Computed values

r2SCAN meta-GGA run on KGdSiS4 in P21 finished: V/N = 25.1 Å³ per atom
r2SCAN+U run on titanium(III) oxide in C2/c finished: maximum magnetic moment on an individual atom = 0.62 μB, magnetization = 0.00 T, energy advantage of parallel spin alignment over the best alternative arrangement = -116 meV per magnetic atom
r2SCAN+rVV10 run on Mn2Li3AsTe2 in P4/nmm finished: V/N = 22.2 Å³ per atom
r2SCAN meta-GGA run on Ga5FeSc in P4/mmm finished: V/N = 16.2 Å³ per atom
r2SCAN+rVV10 run on CsSrAs in P4/nmm finished: V/N = 40.5 Å³ per atom
r2SCAN meta-GGA run on AlFe2B2 MAB phase finished: density = 5.88 g cm⁻³, energy above the convex hull of competing phases = -62 meV/atom, cohesive energy of the solid = 5.37 eV per atom, DOS at the Fermi level = 0.13 per eV per atom
r2SCAN meta-GGA run on ZnTi3 in Pm-3m finished: bulk modulus B0 = 116 GPa
r2SCAN+rVV10 run on titanium trisulfide in P21/m finished: V/N = 18.6 Å³ per atom; vs observed: volume = 18.12 Å³/atom (293 K, diffraction)